formula & space group & theory & remark & result & observed \\
\hline
hexagonal WN & P$\bar{6}$m2, no. 187 & DFT-PBE & - & elastic constant C13 257.1 GPa; elastic constant C33 694.0 GPa; elastic constant C44 108.8 GPa; Poisson's ratio (Hill average) 0.308; longitudinal speed of sound in a polycrystal 6.122 km/s; transverse speed of sound in a polycrystal 3.224 km/s & - \\
AlB2-type MgB2 & P6/mmm & DFT-PBEsol & - & elastic constant C13 33.47 GPa; elastic constant C33 274.3 GPa; elastic constant C44 79.98 GPa; Poisson's ratio (Hill average) 0.170; longitudinal speed of sound in a polycrystal 11.01 km/s; transverse speed of sound in a polycrystal 6.943 km/s & Poisson's ratio = 0.181 (ceramic, resonant ultrasound spectroscopy) \\
CuAu-ordered InGaSb$_2$ & - & DFT-PBEsol & doubtful & elastic constant C13 33.99 GPa; elastic constant C33 68.11 GPa; elastic constant C44 31.09 GPa & - \\
CdZnSn$_2$O$_6$ & R3, no. 146 & DFT-PBEsol & - & elastic constant C13 92.06 GPa; elastic constant C33 179.5 GPa; elastic constant C44 27.52 GPa; Poisson's ratio (Hill average) 0.362; longitudinal speed of sound in a polycrystal 5.469 km/s; transverse speed of sound in a polycrystal 2.541 km/s & - \\
tetragonal rutile VO$_2$ & - & DFT (r2SCAN) & - & elastic constant C13 152.6 GPa; elastic constant C33 486.2 GPa; elastic constant C44 131.1 GPa; largest spin moment on one atom 0.888 μB; Poisson's ratio (Hill average) 0.285 & - \\
YAlN$_2$ & P$\bar{6}$m2, no. 187 & DFT-PBE & - & elastic constant C13 81.56 GPa; elastic constant C33 269.2 GPa; elastic constant C44 114.5 GPa; Poisson's ratio (Hill average) 0.340 & - \\
TaMoC$_2$ & P4/mmm, no. 123 & DFT (r2SCAN) & - & elastic constant C13 148.3 GPa; elastic constant C33 681.0 GPa; elastic constant C44 170.6 GPa; Poisson's ratio (Hill average) 0.248; longitudinal speed of sound in a polycrystal 7.295 km/s; transverse speed of sound in a polycrystal 4.224 km/s & - \\
Pb$_2$CdCl$_6$ & P3m1, no. 156 & DFT (LDA) & - & elastic constant C13 17.54 GPa; elastic constant C33 25.02 GPa; elastic constant C44 10.38 GPa & - \\
BaHfZn2 & P4/mmm & DFT (r2SCAN) & - & elastic constant C13 41.56 GPa; elastic constant C33 100.8 GPa; elastic constant C44 31.71 GPa; Poisson's ratio (Hill average) 0.266; longitudinal speed of sound in a polycrystal 3.523 km/s; transverse speed of sound in a polycrystal 1.990 km/s & - \\
Li$_2$TaPO$_6$ & R3, no. 146 & DFT-PBE & - & elastic constant C13 116.7 GPa; elastic constant C33 335.5 GPa; elastic constant C44 145.3 GPa; Poisson's ratio (Hill average) 0.204; longitudinal speed of sound in a polycrystal 7.663 km/s; transverse speed of sound in a polycrystal 4.675 km/s & - \\
B$_5$P$_3$N$_2$ & R3m, no. 160 & GFN1-xTB (tight binding) & - & elastic constant C13 106.9 GPa; elastic constant C33 533.3 GPa; elastic constant C44 146.6 GPa; Poisson's ratio (Hill average) 0.228; Vickers hardness (empirical estimate) 22.59 GPa; longitudinal speed of sound in a polycrystal 11.84 km/s & - \\
Al$_2$AsSb & P$\bar{4}$m2, no. 115 & DFT-PBEsol & - & elastic constant C13 46.62 GPa; elastic constant C33 92.37 GPa; elastic constant C44 42.46 GPa; Poisson's ratio (Hill average) 0.272; Vickers hardness (empirical estimate) 5.040 GPa; longitudinal speed of sound in a polycrystal 5.150 km/s & - \\
VTiC$_2$ & P4/mmm, no. 123 & DFT-PBEsol & - & elastic constant C13 120.2 GPa; elastic constant C33 656.5 GPa; elastic constant C44 191.7 GPa; Poisson's ratio (Hill average) 0.206; longitudinal speed of sound in a polycrystal 10.29 km/s; transverse speed of sound in a polycrystal 6.259 km/s & - \\
HgMgS2 & P3m1 & DFT (LDA) & - & elastic constant C13 52.94 GPa; elastic constant C33 84.74 GPa; elastic constant C44 9.54 GPa & - \\
GeSi$_7$C$_8$ & P3m1, no. 156 & DFT-PBE & - & elastic constant C13 49.46 GPa; elastic constant C33 521.6 GPa; elastic constant C44 152.7 GPa; Poisson's ratio (Hill average) 0.163; Vickers hardness (empirical estimate) 27.26 GPa; longitudinal speed of sound in a polycrystal 11.25 km/s & - \\
SnZnTe2 & R-3m & RPBE & - & elastic constant C13 34.42 GPa; elastic constant C33 72.87 GPa; elastic constant C44 23.93 GPa; Poisson's ratio (Hill average) 0.320; longitudinal speed of sound in a polycrystal 3.401 km/s; transverse speed of sound in a polycrystal 1.751 km/s & - \\